Calculated properties

Calculations on the (010) surface of ordered MgSe0.75Te0.25 (Cm, monoclinic) (t_film = 8.6 Å) with GGA-PBEsol yield a surface energy per unit area of 0.44 J/m². With r²SCAN, we obtain for neutral antisite Pt on the Hf sublattice in Ge2Hf2NiPt (P-4m2, tetragonal) (24 atoms per supercell) a mean radial shift ⟨Δr⟩ of the defect's first neighbours (negative if inward) of 0.000 angstrom and a largest atomic shift in the host crystal of 0.103 angstrom. In experiments on FeZr2 (I4/mcm), a = 6.369, c = 5.591 Å (powder X-ray diffraction). Calculations on tetragonal FeZr2 with r²SCAN yield a lattice constant a of 6.226 angstrom and a cell length c of 5.748 angstrom. Calculations on the (11-20) surface of WC-type NbN (P-6m2) (5.8 Å film) with r²SCAN yield a surface energy per unit area of 3.13 J/m². Calculations on As incorporated on the Se sublattice in CdHgSeTe (R3m, rhombohedral) (site fraction 1/7) with GGA-PBE yield a substitution energy E_sub of 1.42 eV. With PET-MAD-S 1.6 (machine-learned potential), we obtain for neutral antisite Pd on the Na sublattice in NaO4Pd3 (Pm-3n, cubic) (32-atom supercell, elemental reference states) a formation energy of 4.39 eV. Experiment gives C (graphene, P63/mmc) a work function of 4.6 eV (monolayer). Calculations on a 2D sheet of C (carbon) (R-3m, rhombohedral) (layer count 3) with LDA yield a work function φ of 4.53 eV. With AM05, we obtain for neutral antisite Co on the Zn sublattice in Co3Si5Zn (P3m1, trigonal) (36 atoms per supercell) (remark: doubtful) a M_tot per cell of 0.259 μB.